[r2SCAN+rVV10 with HSE06 band edges] Pnma GeSe(100) on Pnnm InS(010), fit 3: valence band offset ΔEv (positive if lower in InS) = 1.67 eV, conduction band offset ΔEc (positive if lower in InS) = 1.12 eV
[r2SCAN+rVV10] Cu(001) on ZrO2(−111) (baddeleyite structure): interfacial distance = 1.66 Å
[r2SCAN+rVV10 with HSE06 band edges] Fm-3m ScSb(100) on P-3m1 BaMg2P2(10-11) (remark: this method failed a lab check: a barrier's change between two metals on one substrate): ΦBn = 0.448 eV, ΦBp = 1.31 eV
[r2SCAN+rVV10 with HSE06 band edges] Re(10-10)/single-layer BiOBr junction (remark: this method failed a lab check: a barrier's change between two contacts, against spectra): ΦBn = -0.451 eV, ΦBp = 3.56 eV
[r2SCAN+rVV10] film of tetragonal HfO2(101) on trigonal Ge2Sb2Te5(0001): separation work = 0.408 J m-2, minimum atom–atom distance between film and substrate = 2.92 Å, interface dipole potential = 0.234 eV
[r2SCAN+rVV10] P6/mmm Li3N(10-10) on I-42d CuAlS2(110): separation work = 1.25 J m-2, minimum atom–atom distance between film and substrate = 1.80 Å, interface dipole potential = -1.51 eV
[r²SCAN] Ir3Lu on amorphous Al2O3 (remark: a learned potential made the glass): metal work function after separation from the dielectric = 3.07 eV, work of separation with slabs frozen at the interface geometry = 2.69 J m-2
[r2SCAN+rVV10] film of trigonal Ta2C(01-11) on hexagonal K3As(10-10), fit 2 (remark: this method failed a lab check: work of separation): separation work = 1.20 J m-2
[r2SCAN+rVV10 with HSE06 band edges] Ru(0001)/orthorhombic perovskite-type LaScO3(100): ΦBn = 2.43 eV
[r2SCAN+rVV10] film of cubic Pt(111) on orthorhombic ZrGe2(021): separation work = 3.84 J m-2, minimum atom–atom distance between film and substrate = 2.34 Å, Φ(Pt) − Φ(ZrGe2) = 1.00 eV
[r²SCAN] hexagonal vanadium diboride: average volume per atom = 7.8 Å^3/atom [experiment: volume 7.93 Å³/atom (295 K, diffraction)]
[r2SCAN+rVV10] film of rhombohedral CdCN2(01-12) on tetragonal BaO2(001): separation work = 0.495 J m-2, minimum atom–atom distance between film and substrate = 2.67 Å, interface dipole potential = 0.426 eV
[r2SCAN+rVV10 with HSE06 band edges] cubic Lu2O3(110) on top of cubic InP(110): valence band offset ΔEv (positive if lower in InP) = -1.89 eV, conduction band offset ΔEc (positive if lower in InP) = 2.44 eV
[r²SCAN] monoclinic Y2CuAl3 [Cm]: formation energy = -0.50 eV per atom
[r²SCAN] orthorhombic LaYO3 (lanthanum yttrium oxide) [Ibca]: mass per unit volume = 5.51 g/cm³, E_hull (compound itself excluded from the hull) = 32 meV atom⁻¹, crystal binding energy relative to isolated atoms = 7.06 eV per atom
[r2SCAN+rVV10] Ir(001)/TiO2(001) (anatase type) (remark: this method failed a lab check: a work of adhesion's change between two substrates): ideal work of separation (W_sep) = 1.76 J m-2, W_adh (upper limit 2 × metal surface energy) = 1.76 J m-2, wetting angle θ = 120 degrees
[r2SCAN+rVV10] Ru(0001)/N-terminated TaN(0001) (tungsten carbide type): ideal work of separation (W_sep) = 3.74 J m-2, W_adh (upper limit 2 × metal surface energy) = 3.74 J m-2, wetting angle θ = 81.1 degrees, interfacial distance = 1.70 Å
[r2SCAN+rVV10] Pt(111)/Zr-terminated orthorhombic perovskite-type CaZrO3(010): interfacial distance = 2.12 Å
[r2SCAN+rVV10] film of orthorhombic BiVO4(010) on orthorhombic GeS(001): separation work = 0.309 J m-2, minimum atom–atom distance between film and substrate = 2.76 Å, interface dipole potential = 0.453 eV
[r2SCAN+rVV10] film of cubic SrTiO3(110) on hexagonal InN(11-20), fit 2: separation work = 1.51 J m-2, minimum atom–atom distance between film and substrate = 2.09 Å, interface dipole potential = -0.458 eV
[r2SCAN+rVV10] film of cubic Nb(110) on trigonal BaMg2Sb2(0001), fit 2 (remark: this method failed a lab check: work of separation): separation work = 1.73 J m-2
[r2SCAN+rVV10 with HSE06 band edges] hexagonal Zr(10-10) on top of orthorhombic CaSO4(001) (remark: this method failed a lab check: a barrier's change between two metals on one substrate): ΦBn = 2.48 eV, ΦBp = 5.74 eV
[r2SCAN+rVV10] film of tetragonal Ta5Si3(101) on tetragonal TiGa3(101), fit 3: separation work = 4.18 J m-2, minimum atom–atom distance between film and substrate = 2.56 Å, Φ(Ta5Si3) − Φ(TiGa3) = -0.570 eV
[r2SCAN+rVV10] film of tetragonal NbRu(111) on cubic BaZrO3(100), fit 2 (remark: this method failed a lab check: work of separation): separation work = 2.34 J m-2
[HSE] trigonal AlSiCN [P3m1]: computed band gap Eg = 1.48 eV
[r2SCAN+rVV10 with HSE06 band edges] P63/mmc Tl(10-10) on P21 HfZrO4(001) [ferroelectric hafnia (100)] (remark: this method failed a lab check: a barrier's change between two metals on one substrate): ΦBn = 1.07 eV, ΦBp = 4.65 eV
[r2SCAN+rVV10] film of hexagonal CoSn(20-21) on cubic Pt(111): separation work = 3.52 J m-2, minimum atom–atom distance between film and substrate = 2.50 Å, Φ(CoSn) − Φ(Pt) = -1.13 eV
[r2SCAN+rVV10] film of cubic AlP(110) on orthorhombic Sr3P4(010): separation work = 0.911 J m-2, minimum atom–atom distance between film and substrate = 2.42 Å, interface dipole potential = 1.50 eV
[r2SCAN+rVV10] film of cubic HfO2(110) on cubic HoNiSb(110): separation work = 2.01 J m-2, minimum atom–atom distance between film and substrate = 2.07 Å, interface dipole potential = -1.41 eV
[HSE] monoclinic Be2Pb2AsP3 [C2]: HSE06 Fermi surface complexity factor for electrons = 2.5, effective mass m* of electrons along the axis of smallest mass from the HSE06 hybrid functional = 0.20 mₑ, maximum eigenvalue of the electron effective mass tensor at the HSE06 level = 1.14 mₑ, min[E_CB2(k) − E_CB1(k)] for k near the CBM (HSE06) = 0.15 eV, assured Fermi surface complexity factor for electrons from HSE06 = 2.5, assured conduction-band density of states effective mass at the HSE06 level = 0.52 mₑ
[r²SCAN] trigonal SrCa2O3 [P-3m1]: formation energy = -3.12 eV per atom
[r2SCAN+rVV10 with HSE06 band edges] cubic Au(100) on top of tetragonal Cu2WS4(001) (remark: this method failed a lab check: a barrier's change between two metals on one substrate): ΦBn = 0.708 eV, ΦBp = 1.59 eV